According to r²SCAN+rVV10, ordered In0.5Ga0.5Te (P6_3mc) (remark: without LO-TO splitting) has a top zone-centre optical mode of 248 cm^-1.
At the rigid-ion Morse (force field) level, titanium orthosilicate (P-3m1) (remark: without LO-TO splitting) shows a top zone-centre optical mode of 1113 cm^-1.
According to MACE-MPA-0 (machine-learned potential), Mg2LiIr3In2 (P-4m2) (remark: without LO-TO splitting) has a top zone-centre optical mode of 353 cm^-1.
At the PET-OMat-S (machine-learned potential) level, LiPd4Au2Cd (Pmmm) (remark: without LO-TO splitting) shows a top zone-centre optical mode of 352 cm^-1.
According to SevenNet-l3i5 (machine-learned potential), PbFCl-type SrFCl (remark: without LO-TO splitting) has a top zone-centre optical mode of 302 cm^-1.
When MoSe2 (monolayer, P63/mmc) is measured, the highest zone-centre phonon is 355.1 cm⁻¹ (monolayer, 4 K, near-resonant Raman). At the DFT (LDA) level, 3R-molybdenum diselenide (remark: without LO-TO splitting) shows a top zone-centre optical mode of 352 cm^-1.
At the DFT-PBE level, ordered Sc0.5Al0.5N (P3m1) (at 16 GPa) (remark: without LO-TO splitting) shows a top zone-centre optical mode of 730 cm^-1.
According to WC, InB3P4 (P-43m) (remark: without LO-TO splitting) has a top zone-centre optical mode of 647 cm^-1.